First-principles data

[LDA] Zn2Hg2SSeTe2 (space group Cmm2): formation energy = -0.33 eV per atom
[r2SCAN+SOC] Ga₂Hf (space group P6/mmm, hexagonal): volume = 17.2 Å³ per atom [experiment: Ga2Hf (I41/amd): volume 17.36 Å³/atom (diffraction)]
[GGA-PBEsol] AgScSrS₃ (space group Cmcm, orthorhombic): lowest optical phonon at the zone centre (negative if imaginary) = 53.42 cm⁻¹, mean electronic relative permittivity = 7.733, long-wavelength refractive index (mean over directions) = 2.781
[OFR2] Mn₃Nb₂Si (space group R-3m, rhombohedral): volume = 13.1 Å³ per atom
[r²SCAN] Bi₂SrBaO₂Se₃ (space group Cm, monoclinic): volume = 25.9 Å³ per atom
[r²SCAN] Hf3ZrN2S2 (space group P3m1), on the lattice of Hf3ZrC2S2: density of states within about 0.2 eV of the Fermi level = 0.405 states/eV per atom
[BEEF-vdW] AlCsSe₃ (space group Cc, monoclinic), (001) in-plane biaxial strain of +1.6%: volume = 37.0 Å³ per atom
[HSE] Ag2ZnPbTe4 (space group I-42m), at 2 GPa: theoretical band gap = 0.00 eV